Simulation summary

HSE06 predicts that Ti4ZnCoN2 (No. 38) ((010)-plane biaxial strain: -2.4%) has a density of states within about 0.2 eV of the Fermi level of 0.400 states/eV per atom, an energy relative to the unstrained cell of 20.09 meV/atom and a mean in-plane stress, positive in tension of -11.86 GPa.
MACE-MPA-0 (machine-learned potential) predicts that Ga3InP3Sb (No. 38) has a volume of 24.3 Å³ per atom.
SCAN+rVV10 gives CoAu3 (No. 123) (remark: not the ground state) a net moment of 0.54 μB per atom.
PBEsol predicts that BaPbBO3Br (No. 143) ((0001)-plane biaxial strain: -2.4%) has a volume of 21.9 Å³ per atom.
r²SCAN predicts that CsBeBrCl2 (No. 9) has a shortest distance from Cs to its first shell of neighbours of 3.551 Å and a longest distance from Cs to its first shell of neighbours of 3.673 Å.
PET-OMAD-S (machine-learned potential) predicts that ordered HgS0.8Te0.2 (No. 119) has an elastic constant C44 of 18.93 GPa, a Poisson's ratio (Hill average) of 0.385, a longitudinal speed of sound in a polycrystal of 3.025 km/s, a transverse speed of sound in a polycrystal of 1.307 km/s and an elastic Debye temperature of 146.5 K.
HSE06 predicts that CaLa2Hg3 (No. 123) has a lowest optical phonon at the zone centre (negative if imaginary) of 42.22 cm⁻¹.
PBEsol predicts that GaAlAsSb (Pmm2) (-0.8% biaxial strain in the (001) plane) has an energy relative to the unstrained cell of 1.003 meV/atom and a mean in-plane stress, positive in tension of -0.777 GPa.
r²SCAN gives aluminum antimonide (AlSb) (No. 216) ((110)-plane biaxial strain: +1.5%) an energy relative to the unstrained cell of 4.781 meV/atom and a mean in-plane stress, positive in tension of 1.708 GPa.
EV93 predicts that BaSrAl4O8 (No. 162) has a mean electron mass of 0.43 electron masses.
r²SCAN predicts that AgZn2AlSe4 (No. 121) has a calculated smallest direct gap of 1.661 eV.
r²SCAN predicts that V3B4 (No. 71) (in the Mo3B4 lattice) has a lowest optical phonon at the zone centre (negative if imaginary) of 206.2 cm⁻¹.
PBEsol predicts that chalcopyrite copper aluminum diselenide (+2% (100) biaxial strain, out-of-plane dimension fixed) (remark: without LO-TO splitting) has a top optical phonon of 344 cm⁻¹.
HSE03 predicts that TaNiSi (No. 12) has a density of states within about 0.2 eV of the Fermi level of 0.355 states/eV per atom.
HSE06 gives LaSc2Ga3 (No. 123) ((001)-plane biaxial strain: +0.8%) a volume of 21.5 Å³ per atom.
HSE06 predicts that potassium calcium iodide (KCaI3) (No. 63) has a density of 3.688 g/cm³, a mean distance to the nearest neighbour of 3.224 Å, a lattice constant a of 4.598 Å, a lattice constant b of 15.40 Å, a lattice constant c of 11.70 Å and a mean distance from I to its 2 nearest neighbours of 3.153 Å. Measurements on it find a density of 3.81 g/cm³ and a = 4.561, b = 15.086, c = 11.639 Å (on the paper's own axes).